Calculated properties

AlGaN2 (space group R3m) was studied in PBE+D3(BJ), where its lowest zone-centre optic mode frequency (negative when imaginary) equals 182.1 cm-1.

Within rigid-ion Morse (force field), rutile O2Sn (uniaxial strain ∥ [001]: +3%, transverse dimensions constant) is found to have a lowest zone-centre optic mode frequency (negative when imaginary) of 166.4 cm-1.

Si7C3 (space group R3m) was studied in PET-OMAD-S (machine-learned potential), where its lowest zone-centre optic mode frequency (negative when imaginary) equals 99.97 cm-1.

Within SevenNet-l3i5 (machine-learned potential), Na2LiAsO4 (space group P-6m2) is found to have a lowest zone-centre optic mode frequency (negative when imaginary) of 95.41 cm-1.

Within MACE-MPA-0 (machine-learned potential), F12SnTl4V (space group P-3m1) is found to have a lowest zone-centre optic mode frequency (negative when imaginary) of 26.10 cm-1.

BGeLiO4 (space group I-4) (+1.2% biaxial strain parallel to (001)) was studied in SevenNet-0 (machine-learned potential), where its lowest zone-centre optic mode frequency (negative when imaginary) equals 216.6 cm-1.

Ba2O6TiZr (space group Fm-3m) was studied in GGA-PBEsol, where its lowest zone-centre optic mode frequency (negative when imaginary) equals 119.2 cm-1, its mean high-frequency relative permittivity equals 5.703, its orientationally averaged refractive index in the long-wavelength limit equals 2.388 and its linear birefringence (e-ray index minus o-ray index) equals 0.000.

MoN2Ti (space group P63/mmc) was studied in GGA-PBEsol, where its lowest zone-centre optic mode frequency (negative when imaginary) equals 133.2 cm-1.

Al3Cu (space group P4/mmm) was studied in GGA-PBEsol, where its lowest zone-centre optic mode frequency (negative when imaginary) equals 97.66 cm-1.

BiSbSe4 (space group Cmcm) was studied in PET-OMat-S (machine-learned potential), where its lowest zone-centre optic mode frequency (negative when imaginary) equals -41.62 cm-1.

Within PET-OMat-S (machine-learned potential), wurtzite InN (uniaxial strain ∥ [1-100]: +1.5%, transverse dimensions constant) is found to have a lowest zone-centre optic mode frequency (negative when imaginary) of 88.45 cm-1.

TiCuAl2 (space group P4/mmm) was studied in GGA-PBEsol, where its lowest zone-centre optic mode frequency (negative when imaginary) equals 162.9 cm-1.

Within GGA-PBEsol, zinc blende AlP (space group F-43m) (+1.6% biaxial strain parallel to (110)) is found to have a lowest zone-centre optic mode frequency (negative when imaginary) of 420.3 cm-1, a mean high-frequency relative permittivity of 8.359 and an orientationally averaged refractive index in the long-wavelength limit of 2.891. Experiment gives unstrained AlP (F-43m) an electronic permittivity of 7.54. Experiment gives unstrained AlP (zincblende, F-43m) a refractive index of 3 (300 K).

1T-Se2Ta was studied in PBE+D3(BJ), where its lowest zone-centre optic mode frequency (negative when imaginary) equals 156.4 cm-1.

O4SiTi (space group Cmmm) (+3% (001) biaxial strain, out-of-plane dimension fixed) was studied in DFT-LDA, where its lowest zone-centre optic mode frequency (negative when imaginary) equals -81.05 cm-1.

Within PBE+D3(BJ), Ca2N (space group R-3m) is found to have a lowest zone-centre optic mode frequency (negative when imaginary) of 170.5 cm-1.

Within EAM (force field), WMo2 (space group P-3m1) (-0.5% biaxial strain in the (0001) plane) is found to have a lowest zone-centre optic mode frequency (negative when imaginary) of 160.3 cm-1.

Within MACE-MPA-0+D3(BJ) (machine-learned potential), CdO4SnZn2 (space group Imm2) is found to have a lowest zone-centre optic mode frequency (negative when imaginary) of -108.2 cm-1.

Within GGA-PBEsol, Cl4CsLa (space group R-3m) (under 1.5 GPa pressure) is found to have a lowest zone-centre optic mode frequency (negative when imaginary) of 46.50 cm-1.

CdPbS2 (space group R-3m) was studied in PET-MAD-S 1.6 (machine-learned potential), where its lowest zone-centre optic mode frequency (negative when imaginary) equals 60.00 cm-1.

Within PET-MAD-S 1.6 (machine-learned potential), wurtzite AsIn is found to have a lowest zone-centre optic mode frequency (negative when imaginary) of 49.06 cm-1.

Ga2In3PSb4 (space group R3m) was studied in PET-OMAD-S (machine-learned potential), where its lowest zone-centre optic mode frequency (negative when imaginary) equals 26.68 cm-1.

Sn2SSe (space group Pmn21) (at 4 GPa) was studied in r²SCAN+rVV10, where its lowest zone-centre optic mode frequency (negative when imaginary) equals 40.11 cm-1.

Within MACE-MPA-0 (machine-learned potential), HfIr3Rh3As4 (space group Amm2) is found to have a lowest zone-centre optic mode frequency (negative when imaginary) of 26.01 cm-1.